1. NbNi8 (I4/mmm), (100) slab, 3.7 Å thick film: DFT (r2SCAN) density of states within about 0.2 eV of the Fermi level 1.030 states/eV per atom, spin polarisation near the Fermi level -58.92 %, largest spin moment on one atom 0.815 μB
2. BeZnS2, film, in (010) orientation,, thickness ≈ 12 Å, indexed as {10-10} in the underlying hexagonal cell, Te substituted for the outermost S: hybrid DFT (HSE06) theoretical band gap 2.20 eV
3. RuRhNiAl3 (P4mm), Ge incorporated on the Al sublattice (next to 6 Al, 4 Ni and 4 Ru), sublattice concentration 1/12: PET-OMat-S (machine-learned potential) substitution energy 0.87 eV
4. K3Au3As2 (R-3m), neutral antisite K on the Au sublattice, vs. pure elements, 32 atoms/cell: MS0 (remark: doubtful: it includes the strain energy of another functional's geometry) defect formation energy 1.26 eV
5. CsRbNa2Se2 (P4mm), neutral Na self-interstitial, vs. pure elements, 24 atoms/cell: DFT (LDA) (remark: doubtful: it includes the strain energy of another functional's geometry) defect formation energy 1.38 eV
6. Pd3Ni7 (C2/m): SevenNet-0 (machine-learned potential) volume 12.3 Å³/atom
7. InSiTe3 (P-31m), Mg incorporated on the In sublattice, 25% Mg doping: HSE06+D3(BJ) theoretical widest gap near the Fermi level 0.978 eV, theoretical gap between filled and empty levels 0.000 eV
8. ZrS2I2 (P-1), two-dimensional structure, 3 monolayers: MS0 theoretical band gap 1.70 eV
9. rutile tin dioxide (P4_2/mnm), Ge incorporated on the O sublattice, 12.5% Ge doping: DFT (r2SCAN) reflectance at 589 nm 19.79 %, refractive index at 589 nm 2.252, extinction coefficient at 589 nm 0.809, refractive index at 193 nm 2.209, extinction coefficient at 193 nm 0.966
10. ilmenite cadmium metastannate (R-3): DFT-PBEsol elastic constant C44 31.44 GPa, Poisson's ratio (Hill average) 0.358, longitudinal speed of sound in a polycrystal 5.377 km/s, transverse speed of sound in a polycrystal 2.530 km/s, elastic Debye temperature 360.0 K; vs experiment: CdSnO3 (perovskite structure, Pnma): longitudinal speed of sound 6.33 km/s (polycrystal), transverse speed of sound 3.38 km/s (polycrystal)
11. ordered PtS1.5Te0.5 (Pm): revTPSS density of states within about 0.4 eV of the Fermi level 0.191 states/eV per atom
12. In2Al5P4As3 (R3m), neutral As vacancy defect (site 3 of 3), 42 atoms/cell: hybrid DFT (HSE06) theoretical gap between filled and empty levels 0.000 eV, largest spin moment on one atom 0.153 μB
13. NaIO3 (sodium iodate) (Pnma): MACE-MPA-0 (machine-learned potential) energy of formation -1.11 eV/atom; vs experiment: formation enthalpy -481.8 kJ/mol, or -0.9987 eV/atom (298.15 K, National Bureau of Standards evaluation of thermochemical measurements)
14. La2IrRu2Ni (C2/m): LAK density of states within about 0.4 eV of the Fermi level 0.750 states/eV per atom
15. HfSnPtSe6 (R3), two-dimensional structure, 3 monolayers: HSE06+D3(BJ) theoretical band gap 1.53 eV
16. D019 MoIr3, Ti incorporated on the Ir sublattice, sublattice concentration 1/18: DFT (r2SCAN) substitution energy -0.78 eV
17. SrPd2InSn, film, in (100) orientation,, thickness t ≈ 9 Å (ordered-cell indices), Pb substitution at the outermost Sn sites: hybrid DFT (HSE06) density of states within about 0.2 eV of the Fermi level 0.485 states/eV per atom
18. HfTi2Al2, (100) film, about 7 Å thick (on the ordered crystal's own axes): HSE12s work function 3.95 eV
19. Hf5Ga2Sb (Fmmm), Sn incorporated on the Sb sublattice, sublattice concentration 1/4: DFT (r2SCAN) density of states within about 0.4 eV of the Fermi level 0.925 states/eV per atom
20. FrCrSe2 (R-3m): DFT-PBEsol elastic Debye temperature 227.5 K
21. In8TeS2Se5, neutral antisite Se on the S sublattice (site 2 of 2) in a sheet, 32 atoms/cell: HISS (remark: doubtful) ionization energy 6.60 eV
22. Fe3PtPd2Ni2 (Cm), neutral Pd-on-Fe antisite (next to 2 Fe, 4 Ni, 4 Pd and 2 Pt), 32-atom cell, from the pure elements: SevenNet-0 (machine-learned potential) defect formation energy 0.40 eV
23. RbO4Br (Pnma), neutral H interstitial, 48-atom cell: vdW-DF-C09 net spin moment of the cell 1 μB, largest spin moment on one atom 0.540 μB
24. La2Ir3AgSb4 (C222), As incorporated on the Sb sublattice (site 3 of 3), sublattice concentration 1/12: PET-MAD-S 1.6 (machine-learned potential) substitution energy -0.19 eV